DFT results

PdNi7 in C2/m, no. 12
functional: DFT-PBEsol
formation energy: 0.03 eV/atom

ZrNb2Mo3N6 in P3m1, no. 156
functional: DFT-r2SCAN
mass density: 8.444 g/cm³
mean nearest-neighbour (NN) spacing: 2.198 Å
a: 2.915 Å
c lattice constant: 17.34 Å
mean bond length between the Zr site and its 6 nearest neighbours: 2.308 Å

fct FePt
functional: DFT-PBEsol
formation energy: -0.20 eV/atom
experiment: formation enthalpy -45.9 kJ/mol, or -0.238 eV per atom (give or take 0.02)

Bi2Te2S, 2D form, ε_biax = +1% in plane
functional: PBE+D4
me*: 0.09 m_0

α-Sc, at 4.5 gigapascals
functional: DFT-r2SCAN
atomic volume: 23.2 Å3/atom
experiment: Sc (P63/mmc) at ambient pressure: volume 25.00 Å³/atom (diffraction)

Sb2WO6 in Aea2, no. 41
functional: DFT-PBEsol
remark: doubtful: it includes the strain energy of another functional's geometry
formation energy: -1.69 eV/atom

MgScSe2I in I-4m2, no. 119
functional: GLLB-SC
me*: 0.62 m_0

MgHfAs2 in R-3m, no. 166
functional: PET-OMAD-S (machine-learned potential)
formation energy: -0.80 eV/atom

MnHgS2 in P3m1, no. 156
functional: DFT (LDA)
remark: not the ground state; doubtful
density of states within about 0.2 eV of the Fermi energy: 0.117 states/eV per atom
spin polarization near EF: -15.20 %

ZrNi3 in Pm-3m
functional: EAM (force field)
min. optical phonon freq. at Γ (imag. as negative): 130.4 1/cm

AlLa in Pm-3m, no. 221
functional: rev-vdW-DF2
density of states within about 0.2 eV of the Fermi energy: 0.413 states/eV per atom
⟨vF⟩: 4.353 10⁵ m/s

MnCoSe in F-43m, no. 216
functional: SevenNet-l3i5 (machine-learned potential)
remark: without LO-TO splitting
highest-frequency Γ mode without LO–TO splitting: 200 1/cm